Computed values

We ran rev-vdW-DF2 on germanium (Ge) (R-3m, no. 166) and found that its density is 5.123 g/cm³, its mean distance to the nearest neighbour is 2.504 Å, its lattice constant a is 4.055 Å, its lattice constant c is 19.83 Å and its mean distance from the Ge site to its 3 nearest neighbours is 2.504 Å. In experiments on Ge (diamond, Fd-3m), the density is 5.35 g/cm³ (293 K).
When VNCl (Cmmm, no. 65) (at 4 GPa) is calculated with PBE, the longest distance from N to its first shell of neighbours is 1.958 Å and the change in volume is -3.146 %.
When SnGe₃Se₄ (Pm, no. 6) (+2% uniaxial deformation along [100], cell otherwise fixed) is calculated with rev-vdW-DF2, the computed band gap is 0.70 eV.
We ran PBE+D3+SOC on SrPbAsBr (Pmm2, no. 25) (remark: doubtful: it includes the strain energy of another functional's geometry) and found that its formation energy is -0.96 eV/atom.
We ran r²SCAN+SOC on wurtzite magnesium monoxide and found that its computed smallest direct gap is 4.228 eV. When MgO (rocksalt, Fm-3m) is measured, the band gap is 7.5 eV (approximate value).
When Ag₂HN (R3m, no. 160) is calculated with PBE+D3(BJ), the lowest optical phonon at the zone centre (negative if imaginary) is -391.4 cm⁻¹.
When CrNiSe2 (P-3m1) (-0.8% uniaxial strain along [1-100]) is calculated with r2SCAN, the magnetic moment is 0.50 μB/atom.
When WMo₂ (P-3m1, no. 164) (uniaxially strained by +3% along [0001]) is calculated with PBE, the density of states within about 0.2 eV of the Fermi level is 0.578 states/eV per atom, the mean Fermi velocity is 7.212 10⁵ m/s and the uniaxial stress, positive in tension is 8.070 GPa.
We ran GW (G0W0@PBE) on h-boron nitride and found that its computed smallest direct gap is 5.134 eV. In the lab, BN (hexagonal (layered), P63/mmc) shows a smallest direct gap of 6.42 eV (film, 300 K, photocurrent excitation spectroscopy).
When La₂ScAlO₆ (P4/mmm, no. 123) (at 7.5 GPa) is calculated with PBEsol, the lattice constant a is 5.417 Å, the lattice constant c is 3.893 Å, the density is 6.481 g/cm³, the mean distance to the nearest neighbour is 2.040 Å, the shortest distance from Al to its first shell of neighbours is 1.828 Å and the longest distance from Al to its first shell of neighbours is 1.946 Å.
We ran PBEsol on α′-Ag₃In (+0.5% biaxial strain parallel to (110)) and found that its volume is 17.8 Å³/atom. Experiment gives unstrained Ag3In (Pm-3m) a volume of 17.79 Å³/atom (diffraction).
When Mn₃Sn (P6₃/mmc, no. 194) (↑↓↑↓ spin stacking of (0001) planes) is calculated with AM05, the volume is 13.2 Å³/atom.
We ran MACE-MPA-0 (machine-learned potential) on CaCdCo₂Al₈ (Cmmm, no. 65) and found that its bulk modulus is 75 GPa.
When a free-standing 2D crystal of SnSSe is calculated with PBE, the computed band gap is 0.92 eV.
We ran optB88-vdW on anhydrite (anhydrous calcium sulfate) (Cmcm, no. 63) (+1% biaxial strain parallel to (100)) and found that its volume is 13.0 Å³/atom. Experimentally, unstrained CaSO4 (Cmcm) has a volume of 12.71 Å³/atom (diffraction).
When Ge₃SSe₂ (Immm, no. 71) is calculated with PBEsol, the lattice constant a is 3.879 Å, the lattice constant b is 5.494 Å, the lattice constant c is 11.64 Å, the density is 5.462 g/cm³ and the mean distance to the nearest neighbour is 2.717 Å.